Mg2GaPN4 (Pmn2_1), N vacancy (V_{N}), at (0.22, 0.81, 0.09) on the 4b Wyckoff position by r2SCAN with HSE06 band edges (remark: further charges may be stable) => zero-phonon line energy E_ZPL for capture of a hole by the defect with charge 0 2.33 eV, relaxation energy E_rel (hole capture, initial charge 0) 0.67 eV, average vibrational quantum for hole capture by a center of charge 0 68 meV, lower bound on the HR factor for hole capture at charge 0 9.7, ΔEb (classical, nonradiative hole capture, q = 0) 1.05 eV, PL band maximum ħω_max for radiative capture of a VBM hole in charge state 0 1.67 eV
YIr3B2 (P6/mmm) by r²SCAN => V/N 13.4 Å^3/atom; vs measured: YIr3B2 (C2/m): volume = 13.18 Å³/atom (diffraction)
Al5C3N (P6_3/mmc), substitutional Mg impurity at the Al site (Mg_{Al}), 4f site at (1/3, 2/3, 0.05), at the chemical potential limit minimizing the defect formation energy by r2SCAN with HSE06 band edges => formation energy for EF in the middle of the band gap 0.34 eV
OsSbSe (P21/c), Cl on Se's site by HSE (remark: further charges may be stable) => (+/0) level relative to the valence band maximum 0.98 eV, (+/0) level's depth below the conduction band minimum 0.81 eV, (0/-) level relative to the valence band maximum 1.16 eV, (0/-) level's depth below the conduction band minimum 0.63 eV
Y5Al(100) surface (P4/mmm), top layer half a plane of Y, then Y2Al by r²SCAN => tensile surface stress τ averaged over in-plane directions 0.8 N/m
BaSn2O3(110) surface (C2/c), top layer O, then 2 Sn, O and Ba2O2, from the bulk band edges by r²SCAN => E_vac − E_CBM 3.09 eV
ordered Ge0.5Si0.5S2(101) surface (I-4), top layer half a plane of S, then S and Ge, from the bulk band edges by HSE => IP 7.23 eV
PbTiO3 (lead titanate) (C2/c), substitutional N impurity at the O site (N_{O}), Wyckoff position 8f (0.1, 0.44, 0.92) by r2SCAN with HSE06 band edges => unpaired-electron count n_unp at a net charge of +3 0.00, unpaired-electron count n_unp at a net charge of +2 1, unpaired-electron count n_unp at a net charge of +1 0.00, unpaired-electron count n_unp at a net charge of -1 0.00
V7Ge (Pm-3), (110) surface, ending in half a plane of V over 2 V and VGe by r²SCAN => tensile surface stress τ averaged over in-plane directions 1.3 N/m
Y14ScIn (P4/mmm) by r²SCAN => net magnetic moment μ 0.00 μB/atom
Sr2Bi2O2S3 (C2/m), substitutional F impurity at the S site (F_{S}), 4i, frac. coords. 0.37 0 0.29, growth conditions minimizing the defect's E_form by r2SCAN with HSE06 band edges (remark: further charges may be stable) => formation energy for EF in the middle of the band gap 1.16 eV
Ni3P (trinickel phosphide) (Cmcm), (100) slab, top layer Ni3P, then Ni3P by r²SCAN => surface energy γ 2.09 J/m2